Calculated properties

As measured, unstrained GaAs (F-43m) has a volume of 22.59 Å³/atom (diffraction). r²SCAN gives GaAs (gallium arsenide) in No. 136 (+1.2% biaxial strain parallel to (001)) a volume of 24.4 Å3/atom.
In experiments on WSe2 (P63/mmc), the volume is 20.15 Å³/atom (diffraction). HSE06+D3(BJ) predicts that 3R-tungsten diselenide has a volume of 18.9 Å3/atom.
As measured, WSnO4 (Pnna) has a volume of 13.65 Å³/atom (diffraction). HSE06 gives orthorhombic WSnO4 a volume of 13.9 Å3/atom.
Stillinger-Weber (force field) gives ordered Zn0.5Hg0.5Se in No. 156 a volume of 25.3 Å3/atom.
GGA-PBEsol gives KNa2As in R3m a volume of 31.4 Å3/atom.
When Li2CN2 (I4/mmm) is measured, the volume is 11.78 Å³/atom (diffraction). GGA-PBEsol gives Li2CN2 (lithium cyanamide) in No. 166 a volume of 10.5 Å3/atom.
MACE-MPA-0 (machine-learned potential) gives YbHgSn in No. 186 (-1% biaxial strain parallel to (0001)) a volume of 25.5 Å3/atom.
As measured, unstrained Ta2O5 (Pmmm) has a volume of 12.73 Å³/atom (diffraction). r²SCAN gives Ta2O5 (tantalum pentoxide) in No. 59 (+2% axial strain in the [001] direction) a volume of 14.0 Å3/atom.
HISS predicts that Mg2CdZn2O5 in I-4m2 has a volume of 12.5 Å3/atom.
HSE06 predicts that Gd3RbNa2S6 in C2/m has a volume of 25.4 Å3/atom.
Experiment gives K3AuSe2 (R-3c) a volume of 34.49 Å³/atom (diffraction). r²SCAN predicts that K3AuSe2 in No. 167 has a volume of 34.9 Å3/atom.
r²SCAN gives K2CuI in No. 63 a volume of 39.6 Å3/atom.
rVV10 gives SnW2Se6 in C2/m a volume of 23.9 Å3/atom.
SOGGA predicts that CaMgH2N2 in No. 58 has a volume of 9.2 Å3/atom.
AM05 gives VAgZn2 in No. 123 a volume of 14.2 Å3/atom.
BLYP gives SrNi2Cu3 in P6/mmm a volume of 16.2 Å3/atom.
GGA-PBEsol gives CaAg4P2 in No. 166 a volume of 18.0 Å3/atom.
As measured, Ba2PdO3 (Immm) has a volume of 17.39 Å³/atom (diffraction). GAM gives Ba2PdO3 in No. 71 a volume of 18.6 Å3/atom.
PET-MAD-S 1.6 (machine-learned potential) predicts that ZnIn2SiN4 in No. 121 has a volume of 12.7 Å3/atom.
rVV10 predicts that ordered Lu2CS0.5Se0.5 in No. 187 has a volume of 18.5 Å3/atom.
HSE06 predicts that Hf3SiC in No. 63 has a volume of 16.5 Å3/atom.
r²SCAN+rVV10 gives ScIn3Bi2O4 in No. 38 a volume of 18.5 Å3/atom.
rVV10 gives Bi2SSeCl2 in No. 8 a volume of 29.3 Å3/atom.
GFN1-xTB (tight binding) predicts that In2Al2NP3 in Amm2 (-1.5% biaxial strain in the (001) plane) has a volume of 21.2 Å3/atom.